Computed values

We ran DFT-HSE06 on BaSrSi₄ (space group F4̄3m) (remark: without LO-TO splitting) and found that its top optical phonon is 418 cm-1. When γ-TeO2 (space group P212121) is calculated with DFT-r2SCAN (remark: without LO-TO splitting), the top optical phonon is 812 cm-1. Experimentally, TeO2 (alpha-TeO2 tetragonal, P41212) has a highest zone-centre phonon of 784 cm⁻¹ (single crystal, polarized Raman). When Mg2PtZn3 (space group R-3m) is calculated with BLYP (remark: without LO-TO splitting), the top optical phonon is 325 cm-1. When CaCuZn₂ (space group R3m) is calculated with PET-MAD-S 1.6 (machine-learned potential) (remark: without LO-TO splitting), the top optical phonon is 220 cm-1. We ran BLYP+D3 on Cl (chlorine) (space group Cmce) (remark: without LO-TO splitting) and found that its top optical phonon is 437 cm-1. Experiment gives it a highest zone-centre phonon of 540 cm⁻¹ (15 K, Raman spectroscopy). We ran DFT-r2SCAN on BaGeAs2O8 (space group C2/m) (-1% biaxial strain in the (001) plane) (remark: without LO-TO splitting) and found that its top optical phonon is 941 cm-1. When BaSrTe₂O₆ (space group R3̄) is calculated with MACE-MPA-0+D3(BJ) (machine-learned potential) (remark: without LO-TO splitting), the top optical phonon is 678 cm-1. We ran DFT-r2SCAN on ZnAlSbTe (space group R3m) (-1% uniaxial deformation along [11̄00]) (remark: without LO-TO splitting) and found that its top optical phonon is 323 cm-1. When MgZn₃W₄O₁₆ (space group P2) is calculated with DFT-r2SCAN (remark: without LO-TO splitting), the top optical phonon is 909 cm-1. When Pb₄HgZnTe₆ (space group P3m1) is calculated with DFT-HSE06 (remark: without LO-TO splitting), the top optical phonon is 162 cm-1. When TaW2Mo5 (space group I4/mmm) is calculated with HISS (remark: without LO-TO splitting), the top optical phonon is 285 cm-1. When CdHg₂ZnS₄ (space group Cm) (-0.5% uniaxial deformation along [100]) is calculated with DFT-PBEsol (remark: without LO-TO splitting), the top optical phonon is 313 cm-1. When La₂Pd₂SiAs (space group P6̄m2) is calculated with DFT-PBEsol (remark: without LO-TO splitting), the top optical phonon is 292 cm-1. When MgHg₄S₄Se (space group R3m) ((0001) in-plane biaxial strain of -1.6%) is calculated with DFT-r2SCAN (remark: without LO-TO splitting), the top optical phonon is 364 cm-1. We ran DFT-r2SCAN on Ga3PSb2 (space group P3m1) (+1.5% shear strain between [0001] and [11-20]) (remark: without LO-TO splitting) and found that its top optical phonon is 345 cm-1. When Ag₅Al (space group P4/mmm) (+0.75% uniaxial deformation along [100]) is calculated with DFT-HSE06 (remark: without LO-TO splitting), the top optical phonon is 228 cm-1.